Calculated properties

Within B1WC, Be3 Cd1 S1 Te3 [R3m, no. 160] is found to have a cell volume per atom of 23 A^3/atom.
Within DFT (LDA), VTi3Si2Ge2 [Pmmm] is found to have a theoretical electronic band gap of 0.0 eV.
Within PBEsol+DMFT, Mo1 Si8 V1 W2 [P4/mmm, no. 123] is found to have a long-time d-shell moment in the paramagnet (maximum over sites) of 0.193 Bohr magnetons, a largest instantaneous d-shell magnetic moment of 1.811 Bohr magnetons and a ratio of the quasiparticle effective mass to the band mass of 1.116.
Al2 Co2 Ge1 [C2/m, no. 12] was studied in DFT (PBEsol), where its D(E) averaged from about 0.4 eV below to about 0.4 eV above EF equals 0.610 states/eV per atom and its highest Γ-point phonon frequency of the simulation cell equals 385.9 cm^-1.
wurtzite beryllium monoxide (uniaxial [0001] strain of -2.25%) was studied in DFT (PBEsol), where its E_strain equals 5.100 meV/atom and its uniaxial stress (tension positive) equals -10.17 GPa.
ordered SnS0.25Te0.75 [R-3m, no. 166] was studied in DFT (PBEsol), where its cell volume per atom equals 29 A^3/atom.
3R-TaSe2 [R3m] was studied in HSE06+D3(BJ), where its theoretical electronic band gap equals 0.0 eV. Experimentally, it has a band gap of 0 eV (a metal, no gap).
elemental nitrogen [P6_3/mmc, no. 194] (uniaxial [11-20] strain of +3%) was studied in BEEF-vdW, where its E_strain equals 0.476 meV/atom and its uniaxial stress (tension positive) equals 0.103 GPa.
Al1 Ga2 Ta1 [I4/mmm, no. 139] was studied in DFT (LDA), where its D(E) averaged from about 0.2 eV below to about 0.2 eV above EF equals 0.198 states/eV per atom and its ⟨vF⟩ equals 3.465 10⁵ m/s.
Pt5Cd [P4/mmm] was studied in MACE-MPA-0 (machine-learned potential) (remark: without LO-TO splitting), where its highest-frequency Γ mode without LO–TO splitting equals 170 cm^-1.
Within AM05, In1 La1 Li2 Te4 [P2/m, no. 10] is found to have a formation energy per atom of -0.9 eV per atom.
Within DFT (PBEsol), stannite CZGeS [I-42m, no. 121] (+2.4% [001] uniaxial strain, lateral dimensions fixed) (remark: without LO-TO splitting) is found to have a highest-frequency Γ mode without LO–TO splitting of 356 cm^-1.